{"formula": "ZrTi2O6", "sg": "C2", "case": "-1.5% biaxial strain parallel to (100)", "xc": "PBEsol", "a-axis length [Å]": 10.34, "b [Å]": 5.643, "c [Å]": 6.311, "volumetric mass density [g/cm3]": 2.553, "average distance from each atom to its closest neighbor [Å]": 1.823, "shortest Zr–neighbor distance in the first coordination shell [Å]": 1.954, "experiment": "unstrained ZrTi2O6 (srilankite, Pbcn): density = 4.77 g/cm³"}
{"formula": "wurtzite CdS", "sg": "P63mc", "case": "-0.75% biaxial strain parallel to (0001)", "xc": "PET-OMat-S (machine-learned potential)", "atomic volume [Å3/atom]": 26, "experiment": "unstrained CdS (P63mc): volume = 25.12 Å³/atom (diffraction)"}
{"formula": "La2AuGe3Si3", "sg": "Amm2", "xc": "PBE", "atomic volume [Å3/atom]": 22}
{"formula": "NbMo", "sg": "P4/mmm", "case": "at the lattice parameters of NbRh", "xc": "PBEsol", "mean density of states in a window of roughly ±0.2 eV centred on E_F [states/eV per atom]": 1.281, "average band velocity magnitude at E_F [10⁵ m/s]": 4.692, "intraband plasma frequency ω_p (isotropic average) [eV]": 8.488, "basal-plane Drude plasma energy ħω_p [eV]": 8.697, "unscreened plasma frequency along c [eV]": 8.054, "directionally averaged resistivity–mean free path product [10⁻¹⁶ Ω m²]": 4.348}
{"formula": "Se", "sg": "Pmma", "case": "+3% biaxial strain in the (001) plane, other dimensions held", "xc": "r2SCAN+D3(BJ)", "average distance from each atom to its closest neighbor [Å]": 2.620, "shortest Se–neighbor distance in the first coordination shell [Å]": 2.620, "distance from selenium to the furthest atom in its first coordination sphere [Å]": 2.781}
{"formula": "Ba2Sb2O5", "sg": "P21/c", "xc": "r2SCAN", "remark": "doubtful", "hole effective mass (harmonic mean over directions) [m_e]": 1.236}
{"formula": "TaCuAl2", "sg": "I4/mmm", "case": "[100]–[001] shear strain: +2.25%", "xc": "optB86b-vdW", "mean density of states in a window of roughly ±0.2 eV centred on E_F [states/eV per atom]": 1.100, "average band velocity magnitude at E_F [10⁵ m/s]": 2.719, "E(ε) − E(0) [meV atom⁻¹]": 1.692, "shear stress component [GPa]": 1.578}
{"formula": "Bi7Sb", "sg": "R3m", "case": "+2% uniaxial strain along [0001]", "xc": "BLYP", "remark": "doubtful: it relaxed to a cell whose proportions differ from the given one's by over 8%", "atomic volume [Å3/atom]": 43}
{"formula": "SrCaScIrO6", "sg": "F-43m", "xc": "vdW-DF2", "mean density of states in a window of roughly ±0.2 eV centred on E_F [states/eV per atom]": 0.568, "largest local spin magnetic moment μ_spin [Bohr magnetons]": 0.002}
{"formula": "L12 NbRu3", "sg": "Pm-3m", "xc": "MACE-MPA-0 (machine-learned potential)", "remark": "without LO-TO splitting", "highest Γ-point phonon frequency [cm^-1]": 158}
{"formula": "ordered Hf0.5Zr0.5O2", "sg": "Pc", "case": "+1% biaxial strain parallel to (010)", "xc": "r2SCAN", "a-axis length [Å]": 5.185, "b [Å]": 5.158, "c [Å]": 5.366, "volumetric mass density [g/cm3]": 7.828, "average distance from each atom to its closest neighbor [Å]": 2.078, "shortest Zr–neighbor distance in the first coordination shell [Å]": 2.044}
{"formula": "LuF3", "sg": "P-3m1", "case": "[0001] axis strained by -3.6%, remaining dimensions unchanged", "xc": "HSE06@PBE", "calculated energy band gap [eV]": 9.9}
{"formula": "KNO3", "sg": "R3m", "case": "[1-100] axis strained by +3%, remaining dimensions unchanged", "xc": "LDA", "remark": "doubtful: it relaxed to a cell whose proportions differ from the given one's by over 8%", "calculated energy band gap [eV]": 2.7}
{"formula": "MoTe2", "case": "sheet, +1% biaxial strain in its plane", "xc": "r2SCAN", "remark": "without LO-TO splitting", "highest Γ-point phonon frequency [cm^-1]": 291}
{"formula": "beta-MgCl2", "sg": "P-3m1", "case": "+1.5% biaxial strain in the (0001) plane, other dimensions held", "xc": "rVV10", "lowest optical-branch frequency at the BZ center (negative for an imaginary mode) [cm^-1]": 150.9}
{"formula": "WZ InAs", "xc": "PBE", "a-axis length [Å]": 4.357, "c [Å]": 7.157, "volumetric mass density [g/cm3]": 5.356, "average distance from each atom to its closest neighbor [Å]": 2.671, "shortest In–neighbor distance in the first coordination shell [Å]": 2.671, "distance from indium to the furthest atom in its first coordination sphere [Å]": 2.680, "experiment": "a = 4.274 Å (wurtzite); InAs (F-43m): density = 5.67 g/cm³"}
{"formula": "ordered In0.5Ga0.5Sb", "sg": "R-3m", "xc": "PET-MAD-S 1.6 (machine-learned potential)", "lowest optical-branch frequency at the BZ center (negative for an imaginary mode) [cm^-1]": 60.44}
{"formula": "Mn2Co", "sg": "Fmmm", "xc": "optB86b-vdW", "ΔH_f [eV/atom]": 0.1}
{"formula": "CdAs", "sg": "F-43m", "xc": "PET-MAD-S 1.6 (machine-learned potential)", "total energy with respect to the Pbca structure [meV atom⁻¹]": 309.3}
{"formula": "Sn", "sg": "P63/mmc", "xc": "PBE", "a-axis length [Å]": 4.701, "c [Å]": 15.37, "volumetric mass density [g/cm3]": 5.362, "average distance from each atom to its closest neighbor [Å]": 2.875, "minimum distance from Sn to any other atom [Å]": 2.873, "experiment": "Sn (white tin (β, body-centred tetragonal), I41/amd): density = 7.3 g/cm³"}
{"formula": "ordered HfPtSe1.5S2.5", "case": "2D form, biaxial in-plane strain ε = +3%", "xc": "PET-MAD-S 1.6+D3(BJ) (machine-learned potential)", "E(ε) − E(0) [meV atom⁻¹]": 13.44, "mean normal membrane stress (tension positive) [N/m]": 1.968}
{"formula": "ordered AlP0.75As0.25", "sg": "I-42m", "case": "under biaxial strain of +1% in the (001) plane, other dimensions fixed", "xc": "HSE06@PBE", "calculated minimum direct energy gap [eV]": 2.194}
{"formula": "AlSc4InN6", "sg": "C2/m", "xc": "PBEsol", "ΔH_f [eV/atom]": -1.5}
{"formula": "WMoO6", "sg": "P4/mmm", "xc": "PBE", "ΔH_f [eV/atom]": -2.0}
{"formula": "Zr2Si", "sg": "I4/mcm", "case": "+3% biaxial strain parallel to (001)", "xc": "PBEsol", "out-of-plane strain normal to (001) [%]": -1.760}
{"formula": "sulvanite-type Cu3TaSe4", "sg": "P-43m", "xc": "optB88-vdW", "atomic volume [Å3/atom]": 23}
{"formula": "Y2Te2S", "sg": "R-3m", "xc": "MACE-MPA-0+D3(BJ) (machine-learned potential)", "remark": "without LO-TO splitting", "highest Γ-point phonon frequency [cm^-1]": 233}
{"formula": "Ni3Sn2Bi2", "sg": "Cm", "case": "+1% strain applied along the [100] axis", "xc": "PBE", "mean density of states in a window of roughly ±0.2 eV centred on E_F [states/eV per atom]": 0.511, "E(ε) − E(0) [meV atom⁻¹]": 0.666, "σ_uniaxial (tensile > 0) [GPa]": 0.973}
{"formula": "MgCdZnO3", "sg": "P3m1", "case": "under biaxial strain of +2% in the (11-20) plane, other dimensions fixed", "xc": "HSE06@PBE", "calculated energy band gap [eV]": 2.5}
{"formula": "NaAgB2C2", "sg": "P-3m1", "xc": "PET-OMat-S (machine-learned potential)", "lowest optical-branch frequency at the BZ center (negative for an imaginary mode) [cm^-1]": -66.08}
{"formula": "TiTeO4", "sg": "Cmmm", "xc": "PBE", "m_e* [m_e]": 0.43}
{"formula": "Pb4SiC3", "sg": "P3m1", "xc": "PBE", "mean density of states in a window of roughly ±0.2 eV centred on E_F [states/eV per atom]": 0.321}